At the r²SCAN+rVV10 level, KCd4Sb3 [R-3m, No. 166] shows a shear modulus of elasticity of 16 GPa and a modulus of elasticity in tension of 41 GPa.

At the HSE06 level, Ba2CdAs2 [Cmc21, No. 36] shows a mean atomic volume of 33 Å³/atom. Experiment gives Ba2CdAs2 (Cmc21) a volume of 32.18 Å³/atom (150 K, diffraction).

At the r²SCAN level, TlBiF4 [P21, No. 4] shows a formation energy per atom of -2.4 eV/atom.

According to HSE06, Ho2(BF4)3F3 [R3c, No. 161] (remark: 4f moments left out) has a magnetic moment of 0.0 Bohr magnetons per atom.

According to r²SCAN+D4, PtTeCl [P21/c, No. 14] (treated as non-magnetic) has a formation energy per atom of -0.5 eV/atom.

According to r²SCAN+U, CoAlO3 [R3c] has a shear modulus of elasticity of 167 GPa and a modulus of elasticity in tension of 414 GPa.

At the the learned potential PET-MAD, at its own relaxed structure and not DFT's level, CdGa2Se4 [P-42m] shows an equilibrium volume V0 from a machine-learned potential of 26.05 Å³/atom, a ML-potential formation energy E_form of -0.732 eV/atom and an energy relative to competing phases (MLIP) of 23 meV/atom. Experimentally, CdGa2Se4 (I-4) has a volume of 25.28 Å³/atom (diffraction).

According to r²SCAN, RbCd2SnP3 [Ama2] (no spin) has a calculated minimum direct energy gap of 0.05 eV.